CaGaGeH in P3m1, No. 156, biaxially strained by +2% in the (0001) plane by PET-OMAD-S (machine-learned potential) (remark: without LO-TO splitting) => ω_max(Γ) 1192 cm^-1
ordered Hf0.75Ti0.25Se2 in Pmm2, No. 25 by MACE-MPA-0 (machine-learned potential) (remark: without LO-TO splitting) => ω_max(Γ) 278 cm^-1
LuBi2O4Cl in P4/mmm, No. 123, biaxially strained by -0.5% in the (001) plane by DFT-PBE (remark: without LO-TO splitting) => ω_max(Γ) 540 cm^-1
SrSi2 in P4132 by DFT-r2SCAN (remark: without LO-TO splitting) => ω_max(Γ) 410 cm^-1
2H-WSe2 in P63/mmc, -1.6% biaxial strain in the (0001) plane by PBE+D3(BJ) (remark: without LO-TO splitting) => ω_max(Γ) 309 cm^-1 [experiment: unstrained WSe2 (P63/mmc): highest zone-centre phonon = 310 cm⁻¹ (resonant Raman scattering)]
Lu2AgTl in Fm-3m by PET-MAD-S 1.6 (machine-learned potential) (remark: without LO-TO splitting) => ω_max(Γ) 105 cm^-1
Ni2TeCS2 in P21, No. 4 by PET-OMat-S (machine-learned potential) (remark: without LO-TO splitting) => ω_max(Γ) 769 cm^-1
anatase TiO2 in I41/amd, +3% biaxial strain in the (001) plane, other dimensions held by DFT-r2SCAN (remark: without LO-TO splitting) => ω_max(Γ) 558 cm^-1 [experiment: unstrained TiO2 (anatase, I41/amd): highest zone-centre phonon = 639 cm⁻¹ (powder, Raman)]
sodium indium fluoride Na3InF6 in Fm-3m, No. 225, at a pressure of 10 GPa by DFT-PBEsol (remark: without LO-TO splitting) => ω_max(Γ) 650 cm^-1
titanium cobalt nickel silicide Ti3CoNi4Si4 in Pm, No. 6 by PET-OMat-S (machine-learned potential) (remark: without LO-TO splitting) => ω_max(Γ) 447 cm^-1
calcium titanium manganese oxide Ca2Ti2MnO8 in C2/m, No. 12, biaxially strained by +1% in the (001) plane by PET-OMat-S (machine-learned potential) (remark: without LO-TO splitting) => ω_max(Γ) 649 cm^-1
rock-salt MgSe, uniaxially strained by +1.5% along [110] by DFT-PBE (remark: without LO-TO splitting) => ω_max(Γ) 181 cm^-1